First-principles data

Task: estimate the RPBE result for LiMgPdSn in F4̄3m, No. 216.
Answer: adsorption energy of C less that of CH3 by RPBE 3.01 eV

Q: What does r2SCAN give for Ti₁₆Fe₁₅As in Fm3̄m, No. 225?
A: The shear modulus is 63 GPa and the Young's modulus is 153 GPa.

Q: What does G0W0 from r2SCAN give for Rb2GeSe3 in C2/m (start: r²SCAN)?
A: The least direct gap by G0W0 from r2SCAN is 3.47 eV and the excess of the least direct gap over the band gap by G0W0 from r2SCAN is 0.11 eV.

Task: estimate the r2SCAN result for Ag₂MgSiSe₃S in Cm, No. 8.
Answer: density 4.60 g/cm³, energy above competing phases 54 meV/atom and cohesive energy 3.47 eV/atom

Experimentally, LuRhGe (Pnma) has a volume of 17.73 Å³/atom (diffraction).
Task: estimate the r2SCAN result for LuRhGe in Pnma, No. 62.
Answer: volume 17.8 Å³ per atom

Q: What does r2SCAN give for ordered Ba₀.₇₅Sr₀.₂₅SnO₃ in Pmmm, No. 47?
A: The net magnetic moment is 0.00 μB per atom.

Task: estimate the the study of a defect (r2SCAN, against HSE06's band edges) result for an iron interstitial defect in scheelite-type DyNbO₄.
Answer: defect's formation energy in mid-gap, under the growth that favours it 1.29 eV and interstitial's formation energy in mid-gap, from its element 1.29 eV

Task: estimate the r2SCAN+rVV10 result for Sc₅W₂C₇(201̄) in C2/m, No. 12.
Answer: surface energy 1.80 J/m²